DFT results

ScInSn (Cmcm) by r2SCAN -> volume 23 A^3/atom
kusachiite (Bi$_{2}$CuO$_{4}$) by r2SCAN+rVV10 -> volume 15 A^3/atom [lab value: volume 14.96 Å³/atom (30 K, diffraction)]
orthorhombic magnesium titanium oxide MgTi$_{2}$O$_{4}$ (Cmcm), non-spin-polarized by r2SCAN -> volume 10 A^3/atom
tetragonal cadmium zinc tin antimonide CdZnSn$_{2}$Sb$_{4}$ (I$\bar{4}$) by r2SCAN+rVV10 -> volume 33 A^3/atom